Calculated properties

Al3Pt2Ce (No. 191) by r²SCAN -> energy of formation -1.0 eV/atom
Pd2BiLiO4 (No. 129) by GGA-PBE -> net moment 0.0 μB/atom
Zr2Co (I4/mcm) by r²SCAN -> size of the spin polarisation at Fermi level 15 %
Ta2YB3 (No. 63), no spin by GGA-PBE -> volume 14 Å³/atom
double perovskite WCaBa2O6 (No. 225) by r²SCAN -> volume 15 Å³/atom; vs observed: WCaBa2O6 (I4/m): volume = 14.76 Å³/atom (diffraction)
Hg13Mn2Li2O3 (No. 12) by r²SCAN -> largest atomic moment 3.96 μB, magnetisation 0.00 T, size of the spin polarisation at Fermi level 0.0 %, lead of parallel spins over the best other order -44 meV per magnetic atom
MnVB (No. 63) by r²SCAN -> density 6.14 g/cm³, energy above competing phases 81 meV/atom, cohesive energy 5.23 eV/atom, states at Fermi level 0.55 per eV per atom
BeNi2Mn (No. 123) by r²SCAN+rVV10 -> largest atomic moment 3.52 μB, magnetisation 0.00 T, size of the spin polarisation at Fermi level 0.0 %, lead of parallel spins over the best other order -261 meV per magnetic atom